DFT results

fluorite-type Al₂Au by DFT-PBEsol => a 6.000 Å, ρ 7.715 g/cm3, nearest-neighbor distance averaged over all atoms 2.598 Å, d_min(Au–first shell) 2.598 Å, longest center-to-vertex distance in the Au coordination polyhedron 2.598 Å; vs observed: a = 6.012 Å (fluorite), density = 7.71 g/cm³ (fcc, X-ray density from lattice constant)
HfWCSi [R3m] by DFT-PBEsol => formation energy -0.37 eV/atom
BiRbK₂Cl₆ [Fm3̄m], at 4.5 GPa by optB88-vdW => cell volume per atom 32.1 Å³/atom
ordered GeS₀.₅Se₀.₅ [Pmn2₁] by DFT (r2SCAN) (remark: doubtful: it includes the strain energy of another functional's geometry) => formation energy -0.23 eV/atom
Zn₅Ca [P6/mmm] by DFT-PBEsol => formation energy -0.23 eV/atom; vs observed: formation enthalpy = -33 kcal/mol (hexagonal, 298 K)
TaCrO₄ [Pmn2₁], spins ferromagnetic by DFT (r2SCAN) => largest atomic spin magnetic moment 2.342 μB
Zn₄SSe₂Te [P3m1], +0.8% biaxial strain in the (0001) plane by revPBE => calculated energy gap 0.52 eV
Zn₂PH [P6̄m2], at 2 GPa by SCAN => calculated energy gap 0.00 eV
ordered MoS₁.₂₅Se₀.₇₅ [P3m1] by optB88-vdW (remark: doubtful: it includes the strain energy of another functional's geometry) => formation energy -0.89 eV/atom
Zn3S2Se [I-4m2] by DFT-PBEsol => formation energy -0.76 eV/atom
CuYKO₃ [Imm2] by DFT-PBEsol => DOS near E_F (about ±0.2 eV) 0.157 states/eV per atom
SnTaS₃Te [P3m1] by DFT (r2SCAN) => DOS near E_F (about ±0.2 eV) 0.457 states/eV per atom
WC-type HfN by DFT-PBE => DOS near E_F (about ±0.2 eV) 0.781 states/eV per atom, mean Fermi speed 3.376 10⁵ m/s
SiO2 [Ama2], +2% biaxial strain in the (100) plane by GLLB-SC => CBM effective mass 0.60 m_e; vs observed: SiO2 (amorphous): electron mass = 0.5 m_e (film, tunnelling effective mass, thermally grown thin oxide, Fowler-Nordheim tunnelling)
ZnSe, +1% biaxial strain in the (001) plane, other dimensions held by GW (G0W0@PBEsol) => calculated energy gap 1.94 eV; vs observed: ZnSe (F-43m): band gap = 2.7 eV (p-type)
ordered Zr₀.₇₅Ti₀.₂₅O₂ [P4̄m2], at 2 GPa by DFT-PBEsol => cell volume per atom 10.6 Å³/atom
Cs4HfTiCl12 [R-3m] by rSCAN (remark: doubtful: it includes the strain energy of another functional's geometry) => formation energy -2.23 eV/atom
ordered Pt₂Ge₀.₅Si₀.₅ [P6̄m2] by DFT-PBE => DOS near E_F (about ±0.2 eV) 0.451 states/eV per atom
CrNaO₂ [R3̄m] by MACE-MPA-0 (machine-learned potential) => cell volume per atom 12.8 Å³/atom
InCa₃ [Fm3̄m], +1.5% biaxial strain in the (111) plane, other dimensions held by DFT-PBEsol => lowest optical-branch frequency at the BZ center (negative for an imaginary mode) 76.12 cm⁻¹
Sn₄Mn₆HfGe₂ [P6/mmm] by PET-OMat-S (machine-learned potential) => cell volume per atom 16.1 Å³/atom
HfTaC2 [R-3m] by DFT-PBE => formation energy -0.87 eV/atom
YBa2NbO6 [P4/mmm] by MACE-MPA-0 (machine-learned potential) => isotropic shear modulus μ (Hill approximation) 65.29 GPa, Hill-averaged Young's modulus 166.2 GPa, single-crystal elastic constant C11 242.5 GPa, single-crystal elastic constant C12 69.28 GPa, single-crystal elastic constant C13 63.75 GPa, single-crystal elastic constant C33 221.4 GPa; vs observed: YBa2NbO6 (Fm-3m): Young's modulus = 217 GPa (nanoindentation)
Pb₃PtP₂ [P1] by DFT-PBEsol => DOS near E_F (about ±0.4 eV) 0.357 states/eV per atom
NbLaBa₂O₆ [C2/m], +2% biaxial strain in the (100) plane by DFT-PBE => a 10.62 Å, length of lattice vector b 6.260 Å, lattice parameter c 6.329 Å, ρ 5.896 g/cm3, nearest-neighbor distance averaged over all atoms 2.210 Å, d_min(Ba–first shell) 2.767 Å
rutile (TiO₂), +1% biaxial strain in the (001) plane by TPSS => calculated lowest direct band-gap energy E_dir 1.892 eV; vs observed: unstrained TiO2 (rutile, P42/mnm): smallest direct gap = 3.2 eV
Heusler AlRu₂Ta [Fm3̄m] by MACE-MPA-0 (machine-learned potential) => cell volume per atom 14.8 Å³/atom
Si₂CO₆ [C2] by DFT-PBEsol => formation energy -2.23 eV/atom
hcp Al [P63/mmc] by DFT-PBEsol => DOS near E_F (about ±0.2 eV) 0.426 states/eV per atom, mean Fermi speed 14.68 10⁵ m/s
C₅SnN₈ [I4̄] by HSE06@PBE => calculated lowest direct band-gap energy E_dir 2.200 eV
NaCl-type BaO by PBE0@PBE => calculated energy gap 4.30 eV; vs observed: band gap = 3.98 eV (NaCl structure, 2 K, direct, at X)
L12-ordered AgCu₃ by EAM (force field) => isotropic shear modulus μ (Hill approximation) 48.95 GPa, Hill-averaged Young's modulus 132.1 GPa, single-crystal elastic constant C11 180.0 GPa, single-crystal elastic constant C12 128.5 GPa, single-crystal elastic constant C44 75.16 GPa, VRH Poisson's ratio 0.349